At the DFT-PBE level, cubic Pb₂SbTaO₆ (space group No. 225) shows a volume per atom of 15 Å³/atom.

According to MACE-MPA-0 (machine-learned potential), AgGaOS (space group R3m) has a volume per atom of 15 Å³/atom.

According to DFT-PBEsol, Mg4Ni3 (space group C2/m) has a cell parameter a of 9.852 Å, a unit cell dimension b of 4.209 Å, a unit-cell edge length c of 5.884 Å, a crystallographic density D_x of 4.091 g/cm^3, an average distance from each atom to its closest neighbor of 2.460 Å and an angle β between the conventional lattice vectors a and c of 114.6 deg.

At the HSE06@PBE level, monoclinic GeSi₂N₄ (space group No. 11) (+0.8% [010] uniaxial strain) shows a computed smallest valence-to-conduction band gap at the same k-point of 5.351 eV.

According to PW91, a sheet of platinum selenide PtSe₂ (uniaxial strain of -2.4% in the sheet plane, transverse to the shortest primitive vector) (remark: doubtful) has an electron effective mass m* of 0.28 m₀.

At the HSE06@PBE level, rhombohedral calcium aluminum niobium sulfide Ca₂AlNbS₆ (space group No. 146) shows a computed E_gap of 2.4 eV.

In the lab, K2TeOF4 (Cmcm) shows a volume of 17.95 Å³/atom (diffraction). According to DFT-r2SCAN, orthorhombic K₂TeOF₄ (space group No. 63) has a volume per atom of 17 Å³/atom.

At the DFT-r2SCAN level, tetragonal ordered In₀.₁₂₅Ga₀.₆₂₅Al₀.₂₅N (space group No. 119) shows a m_h* (harmonic average over directions) of 0.495 m₀.